RbV2SbO8 (space group C2/m) (no spin) was studied in DFT-r2SCAN, where its crystallographic density Dx equals 3.61 g/cm³ and its atomization energy per atom equals 5.21 eV/atom.
Within DFT-r2SCAN, ZrCu₂BeAl₂ (space group Cmmm) is found to have a cell volume per atom of 14.0 Å³ per atom.
Within r²SCAN+D4, wurtzite-derived Zn₃MoN₄ is found to have a total magnetic moment per atom of 0.00 μB/atom.
Within DFT-HSE06, RbNaP₂O₆ (space group P1) is found to have a calculated minimum vertical gap between the valence and conduction bands of 7.32 eV.
spinel CdAl2S4 (space group Fd-3m) was studied in r²SCANh, where its cell volume per atom equals 19.4 Å³ per atom. Experimentally, CdAl2S4 (I-4) has a volume of 22.82 Å³/atom (diffraction).
Within a study of an altermagnet's splitting in HSE06 (with r²SCAN's k-mesh correction), KCu₂ClF₅ (space group Cc) (remark: from a coarse k-mesh) is found to have a mean AM spin splitting at the HSE06 level of 0.217 eV.
Within DFT-r2SCAN, Eu₂GeO₄ (space group P2₁) is found to have a maximum atomic magnetic moment μ_max of 6.74 Bohr magnetons, a net magnetization of 1.48 T, a modulus of the electron spin polarization P(EF) of 94 % and an energy change from FM to the most stable non-FM ordering of 5 meV per magnetic atom.
Within DFT-HSE06, FeS (space group P321) is found to have a calculated bandgap energy of 2.42 eV. Experiment gives FeS (hexagonal troilite, P-62c) a band gap of 0.04 eV.
Within DFT-r2SCAN, Na₂RuSbO₆ (space group C2/m) is found to have a cell volume per atom of 11.4 Å³ per atom.
PmMg₁₂In₂Bi₁₁ (space group P1̄) was studied in a learned potential, on a structure that the potential relaxed and DFT didn't, where its V_MLIP (MLIP-relaxed geometry, not DFT-relaxed) equals 31.70 Å³ per atom, its MLIP formation energy (MLIP-relaxed structure, no DFT relaxation) equals -0.237 eV/atom and its machine-learned force field energy above the hull of competing phases (MLFF-optimised geometry, not optimised by DFT) equals 91 meV atom⁻¹.
LiF·2H₂O (space group Pna2₁) was studied in r²SCAN+rVV10, where its cell volume per atom equals 8.5 Å³ per atom.
Within DFT-HSE06, Rb₂BeO₂ (space group Ibam) is found to have a calculated bandgap energy of 3.68 eV.
PbMnCl₄ (space group I4₁/a) was studied in r²SCAN+U, where its cell volume per atom equals 26.5 Å³ per atom.
CaMgNi3Si (space group R3m) was studied in DFT-PBE, where its total magnetic moment per atom equals 0.00 μB/atom.
PbCr₂O₄ (space group P2/c) was studied in r²SCAN+U, where its formation energy equals -2.02 eV/atom.
Within r²SCANh, CsHTeO3 (space group P1) is found to have a total magnetic moment per atom of 0.00 μB/atom.
Co₂Fe₃AlO₈ (space group R3m) was studied in DFT-HSE06, where its HSE06 band gap equals 1.76 eV.
Within r²SCAN+rVV10, La2SI2 (space group R-3m) is found to have a formation energy of -2.02 eV/atom.
Within the RPA on the volume (on PBEsol's orbitals), Ba₂(BO₃)Br (space group P3̄m1) is found to have a RPA equilibrium volume of 20.67 Å³ per atom.
Within PBE0, BaTa2O6 (space group P-31m) is found to have a formation energy of -3.15 eV/atom.
Within DFT-r2SCAN, CeAu4Bi (space group F-43m) is found to have a crystallographic density Dx of 14.36 g/cm³, an energy above the lowest-energy combination of other phases of 46 meV atom⁻¹, an atomization energy per atom of 3.78 eV/atom and a N(EF) of 0.18 per eV per atom.
Within r²SCAN+rVV10, Na4TiS4 (space group P42/nmc) (no spin) is found to have a cell volume per atom of 22.5 Å³ per atom.
BiTeClO₂(TeO₃) (space group Cm) was studied in r²SCAN+rVV10, where its crystallographic density Dx equals 5.95 g/cm³ and its atomization energy per atom equals 3.75 eV/atom.
YPtSi (space group Pnma) was studied in DFT-r2SCAN, where its minimum plasma energy ħω_p over all directions equals 3.32 eV, its intraband plasma frequency maximised over crystal directions equals 5.06 eV, its rms electron velocity at the Fermi level equals 5.36 10⁵ m/s, its ρλ figure of merit equals 17.1 10⁻¹⁶ Ω m², its resistivity × electron MFP, best axis equals 10.7 10⁻¹⁶ Ω m² and its worst-axis ρλ product equals 24.9 10⁻¹⁶ Ω m².